Simulation summary

| compound | symmetry | system | functional | remark | result | measured |
|---|---|---|---|---|---|---|
| CsCl-type RhIn | Pm-3m | point defect Ag_In, sublattice concentration 1/16 | rVV10 | - | electronic DOS in a window of about ±0.4 eV centered on the Fermi energy 0.431 states/eV per atom | - |
| AgZn3GaS5 | P1 | B substituting for Zn (site 1 of 6), 1 in 12 | r2SCAN+D3(BJ)-ATM | - | net spin magnetic moment per cell 1 μB; max. atomic spin moment m_s 0.235 μB | - |
| rhombohedral ordered Mg0.4Zn0.6S0.2Se0.8 | R3m | - | EV93 | - | hole conductivity effective mass (directional harmonic mean) 0.480 m0 | - |
| orthorhombic Mn5Al | Cmmm | (100) surface, slab thickness = 3.9 Å | PBEsol+SOC | doubtful | specific surface energy 3.0 J/m^2 | - |
| orthorhombic HfNb2P | Cmcm | - | r2SCAN meta-GGA | - | heat of formation -0.8 eV atom⁻¹ | - |
| tetragonal BaYIn2 | P4/mmm | (110) surface, slab thickness = 11.0 Å | GAM | - | electronic DOS in a window of about ±0.2 eV centered on the Fermi energy 0.746 states/eV per atom | - |
| CaYIr | F-43m | (110) surface, 7.1 Å film | HSE06 hybrid DFT | - | EA 3.1 eV | - |
| tetragonal Sc2Zr2BiAs | I4mm | neutral point defect V_Bi, 30-atom simulation cell | HSE06 hybrid DFT | - | electronic DOS in a window of about ±0.4 eV centered on the Fermi energy 0.767 states/eV per atom | - |
| alpha-CdP2 | - | - | DFT (PBEsol) | - | V/N 23 Å^3/atom | volume = 23.07 Å³/atom (diffraction) |
| monoclinic Si | C2/m | (100) surface, 12.0 Å film with H-terminated surfaces | r2SCAN meta-GGA | - | ionization energy 4.8 eV | - |
| triclinic SnSi6C | P1 | - | HSE06 hybrid DFT | - | calculated E_LUMO − E_HOMO 0.083 eV | - |
| orthorhombic BaAg2Zn2 | Fmmm | - | HISS | - | V/N 24 Å^3/atom | - |
| triclinic Fe2Bi5O12 | P-1 | point defect S_O (site 3 of 4), sublattice concentration 1/24 | r2SCAN meta-GGA | not the ground state | lattice constant a 5.846 Å; length of lattice vector b 7.033 Å; c-axis lattice parameter 7.560 Å; mean dopant–neighbour distance over the 4 closest atoms 2.708 Å; volume change per atom 4.635 % | - |
| hexagonal Ir3Co | P-6m2 | - | optB88-vdW | - | total magnetic moment per atom 0.4 μB per atom | - |
| β-BeO | - | point defect Br_O, sublattice concentration 1/32 | DFT-LDA | doubtful: it includes the strain energy of another functional's geometry | substitution energy E_sub 11.5 eV | - |
| Zr2TaWC4 | P2/m | Mo substituting for Ta, 1 in 4 | mBEEF | - | electronic DOS in a window of about ±0.4 eV centered on the Fermi energy 0.295 states/eV per atom | - |